Simulation summary

Compound & Symmetry & System & Theory & Result & measured \\
\hline
PtSn3S8 & P2/m & - & HSE06+D3 & E_f -0.51 eV per atom & - \\
Cu2ZnSiS4 & I-42m & temperature: 300 & Boltzmann equation in PET-MAD, on a structure that the potential relaxed and DFT didn't & mean lattice thermal conductivity κL at 300 K (BTE, machine learning potential) 4.95 W/(m·K); MLIP-BTE lattice thermal conductivity κL in the best-conducting direction at 300 K 5.05 W/(m·K); phonon thermal conductivity κph in the direction where it is lowest, from the Boltzmann equation with an ML potential at 300 K 4.76 W/(m·K); lattice thermal conductivity anisotropy ratio κ_max/κ_min at 300 K (BTE, machine-learned potential) 1.06; isotopically pure mean κL at 300 K (MLIP, BTE) 5.00 W/(m·K); average phonon linewidth-to-frequency ratio at 300 K from the Boltzmann transport equation with a machine-learned interatomic potential 3.16 % & - \\
TaNb5InSb & Cmmm & - & r²SCAN & cell volume per atom 18.6 Å3/atom & - \\
Re2B & P63/mmc & - & optB86b-vdW & net magnetic moment μ 0.00 μB/atom & - \\
Cs2K4Pd3C6 & C2221 & temperature: 300 & r²SCAN & highest principal lattice thermal conductivity (LTC) at 300 K from an r2SCAN phonon BTE calculation 2.86 W/(m·K); lattice contribution to the thermal conductivity at 300 K (directional average, single isotope per element, r2SCAN + BTE) 2.03 W/(m·K); four-phonon (4ph) share of scattering among the phonons responsible for heat transport at 300 K from the Peierls–Boltzmann equation in r2SCAN 23.0 %; phonon mean free path at which the normalized cumulative κL reaches 0.5 (BTE with r2SCAN, T = 300 K) 5.7 nm; lattice thermal conductivity along the a axis at 300 K from the Boltzmann transport equation with r2SCAN 2.86 W/(m·K); lattice thermal conductivity along the b axis at 300 K (BTE, r2SCAN) 2.81 W/(m·K) & - \\
Mg3GaN & Pm-3m & - & r2SCAN, harmonic & min ω_opt(Γ) (r2SCAN, < 0 if imaginary) 162 cm^-1; highest zone-centre mode frequency from r²SCAN, neglecting LO–TO splitting 506 cm^-1; minimum r2SCAN phonon frequency at cell-doubling zone-boundary points (negative if imaginary) 99 cm^-1; r2SCAN most negative phonon frequency (0 if no imaginary modes) 0 cm^-1; upper limit of the r2SCAN phonon spectrum 514 cm^-1; first moment of the normalized r2SCAN phonon density of states 258 cm^-1 & - \\
Sr2Pb & P63/mmc & - & HSE06 with spin-orbit coupling & energy gap Eg from HSE06 with spin-orbit interaction 0.00 eV; E_inv (HSE06, negative for inverted bands) -1.38 eV; HSE06 topological band gap 0.00 eV & - \\
Sr2Mn2BiSbH2 & P4mm & (101) face & r²SCAN & γ_surf 0.68 J m⁻² & - \\
LiCu2AlS4 & I-4 & - & r2SCAN, from the optical spectrum & intraband plasma energy ħω_p 2.47 eV & - \\
AgBa2CaHf3TaO12 & P1 & temperature: 300 & Boltzmann equation in PET-MAD, on a structure that the potential relaxed and DFT didn't & proportion of heat-carrying phonon scattering due to 4-phonon interactions at 300 K (Peierls-Boltzmann equation, machine-learning force field) 8.7 %; phonon mean-free-path at a normalised accumulated thermal conductivity of 0.5 at 300 K (Peierls–Boltzmann equation, ML interatomic potential) 1.4 nm; a-axis lattice thermal conductivity at 300 K (BTE, machine-learned potential) 1.76 W/(m·K); MLIP-BTE κl ∥ b at 300 K 1.78 W/(m·K); c-axis κ_lat at 300 K from Boltzmann transport with a machine-learned force field 1.74 W/(m·K) & - \\
α-CoSO4 & - & - & PBEsol+U & highest zone-centre vibrational wavenumber excluding the longitudinal-optical (LO) shift 1199 cm^-1; frequency ω of the phonon with the highest infrared intensity 972 cm^-1; fraction of the total IR intensity in the strongest line 31 %; IR intensity of the strongest mode 1343 km/mol per formula unit; volume-normalized sum of all IR mode intensities 64.82 km/mol per Å³ & - \\
SiB2O5 & C2 & - & r²SCAN & density 2.78 g cm⁻³; formation energy with respect to competing phases 74 meV/atom; atomisation energy per atom 6.56 eV per atom & - \\
CaZr2Ge2O6(BO3)2 & R-3 & (10-17) surface & r²SCAN & γ_surf 1.09 J m⁻² & - \\
Pb4MgSe5 & C2/m & temperature: 600, bands: hse06, carriers: holes, doping: 19 & perturbation theory (r2SCAN) & AMSET input high-frequency relative permittivity 13.5 & - \\
Bi2FeCrO6 & P21 & - & r²SCAN & net magnetic moment μ 0.00 μB/atom & - \\
CdAl4P4S & I-4 & temperature: 300 & r²SCAN & highest principal lattice thermal conductivity (LTC) at 300 K from an r2SCAN phonon BTE calculation 12.92 W/(m·K); lattice contribution to the thermal conductivity at 300 K (directional average, single isotope per element, r2SCAN + BTE) 12.85 W/(m·K); four-phonon (4ph) share of scattering among the phonons responsible for heat transport at 300 K from the Peierls–Boltzmann equation in r2SCAN 5.9 %; phonon mean free path at which the normalized cumulative κL reaches 0.5 (BTE with r2SCAN, T = 300 K) 206.6 nm; lattice thermal conductivity along the a axis at 300 K from the Boltzmann transport equation with r2SCAN 12.92 W/(m·K); lattice thermal conductivity along the b axis at 300 K (BTE, r2SCAN) 12.92 W/(m·K) & - \\
defect chalcopyrite ZnIn2Te4 & - & - & DD-r2SCANH with spin-orbit coupling & calculated band gap Eg 1.64 eV & band gap 1.4 eV (roughly, a direct gap, at an unstated temperature, by optical absorption) \\
BiFeO3 & Cc & transition: Néel & HSE06 fit to orders & MFA antiferromagnetic ordering temperature T_N by total-energy mapping with the HSE06 hybrid functional 541 K; Weiss temperature θ from exchange constants fitted to HSE06 spin-configuration energies -628 K; magnon bandwidth W from a fit to HSE06 energies of magnetic configurations 57 meV; HSE06 magnon velocity vm by the energy-mapping method 23.0 km/s & BiFeO3 (R3c): highest magnon energy 72.5 meV (at 5 K, by inelastic neutron scattering, on co-aligned single crystals) \\
Au2InAlTe4 & I222 & temperature: 600, bands: hse06, carriers: holes, doping: 19 & AMSET without the carriers' screening of phonons (r2SCAN's bands fitted to HSE06's, with spin-orbit coupling) & S (AMSET, p = 10¹⁹ cm⁻³, T = 600 K) 450 μV/K; peak thermoelectric power factor (PF) for holes calculated with AMSET at 600 K 14.3 μW/(cm K²); AMSET best-axis power factor S²σ at optimal hole doping at 600 K 27.0 μW/(cm K²); ratio of the maximum p-type power factor along the best axis to the worst-axis power factor at the same carrier concentration (AMSET, 600 K) 4.6; peak p-type ZT at 600 K with an assumed lattice thermal conductivity 0.56 & - \\
CuInTe2 & I-42d & - & HSE & calculated direct band gap 0.97 eV & band gap 0.95 eV \\
ScSiB & P-6m2 & - & r2SCAN+rVV10 & E_f -0.72 eV per atom & - \\
Fe8GeTe7 & P4mm & - & r²SCAN & E_f -0.04 eV per atom & - \\
ThIrSb & P63mc & - & Boltzmann equation in r2SCAN & coherence fraction κC/(κP + κC) at 300 K from r2SCAN BTE calculations 10.80 %; mean phonon Γ/ω at 300 K (r2SCAN BTE) 4.49 % & - \\
CaPtBi & F-43m & - & r2SCAN, for the best-conducting or the mean polarisation & energy of the first plasmon for the polarisation of highest conductivity or averaged over polarisations 1.13 eV & - \\
ordered CdTe0.25S0.75 & P-43m & temperature: 300 & Boltzmann equation in PET-MAD, on a structure that the potential relaxed and DFT didn't & proportion of lattice thermal conductivity due to interband phonon tunnelling at 300 K (Boltzmann transport, machine-learned interatomic potential) 2.53 %; proportion of heat-carrying phonon scattering due to 4-phonon interactions at 300 K (Peierls-Boltzmann equation, machine-learning force field) 26.1 %; phonon mean-free-path at a normalised accumulated thermal conductivity of 0.5 at 300 K (Peierls–Boltzmann equation, ML interatomic potential) 138.9 nm; a-axis lattice thermal conductivity at 300 K (BTE, machine-learned potential) 5.35 W/(m·K); MLIP-BTE κl ∥ b at 300 K 5.35 W/(m·K); c-axis κ_lat at 300 K from Boltzmann transport with a machine-learned force field 5.35 W/(m·K) & - \\
Cu2InBSe4 & I-4 & - & r²SCAN & cell volume per atom 20.6 Å3/atom & - \\
ScCu3Ga2 & P-3m1 & - & r²SCAN & rigidity modulus 40 GPa; Young modulus 106 GPa & - \\
KLaCd2Te2S2 & R-3m & - & r2SCAN+rVV10 & density 4.68 g cm⁻³; atomisation energy per atom 3.70 eV per atom & - \\
LiMgGa2AlTe4 & P21/c & - & HSE & calculated direct band gap 0.88 eV; calculated electronic band gap Eg with SOC included 0.86 eV & - \\
Cs2Rb3SnP3 & P21/c & - & r2SCAN+rVV10 & density 3.89 g cm⁻³; formation energy with respect to competing phases 17 meV/atom; atomisation energy per atom 2.51 eV per atom & - \\
CaCo2GeO6 & C2/m & - & HSE & calculated direct band gap 4.86 eV; calculated electronic band gap Eg with SOC included 4.78 eV & - \\
BaMg2Cd2Te5 & P-4m2 & - & r²SCAN & rigidity modulus 12 GPa; Young modulus 33 GPa & - \\